First-principles data

r2SCAN+rVV10 predicts that the (11-20) surface of rhombohedral Bi (R-3m) (6.9 Å film) has an electron affinity of 4.35 eV. PBE gives Sb substituting for Ge (site 7 of 11) in Ge11Si (P1) (1 in 22) a lattice constant a of 4.121 Å, a lattice constant b of 7.099 Å, a lattice constant c of 10.79 Å, a mean distance from the doped site to its 4 nearest neighbours of 2.673 Å and a change in volume per atom of 3.316 %. r2SCAN predicts that a Pb substitutional on Zr (Pb_Zr) in Hf3ZrMo2N6 (R3) (1 of 4 replaced) has a substitution energy of 5.61 eV. PBEsol gives Hg5SSe2Te2(11-20) surface (R3m) (film 6.6 angstroms in thickness) an electron affinity of 4.44 eV. r2SCAN gives PdNiGe2(100) surface (Pmn21) (film 3.6 angstroms in thickness) a work function of 5.01 eV. PBEsol predicts that MoMn (Cmmm) (remark: doubtful: it includes the strain energy of another functional's geometry) has a formation energy of 0.14 eV per atom. PBE gives wurtzite InN(10-10) surface (P63mc) (film 12.4 angstroms in thickness) a computed band gap of 0.23 eV. Measurements on bulk InN (P63mc) find a band gap of 0.7 eV (300 K, direct). PBE+D3(BJ) predicts that a nanosheet of NbWTe4 (Cm) (2L) has a mean distance to the nearest neighbour of 2.728 Å, a height between the outermost atoms of 10.54 Å and a mean spacing of the layers of 6.711 Å. PBEsol predicts that MnFePtCo(110) surface (P4mm) (film 4.0 angstroms in thickness) has a magnetic moment of 2.20 μB per atom. PBEsol predicts that CaZn2Sb2(11-20) surface (P-3m1) (film 6.6 angstroms in thickness) has an ionization energy of 4.04 eV. revPBE predicts that the (001) surface of SrSi2 (P4132) (6.6 Å film) has a computed band gap of 0.00 eV. As measured, bulk SrSi2 (P4132) has a band gap of 0.04 eV (infrared optical conductivity). HSE06@PBE gives cubic SrF2(111) surface (film 10.1 angstroms in thickness) a computed smallest direct gap of 8.378 eV.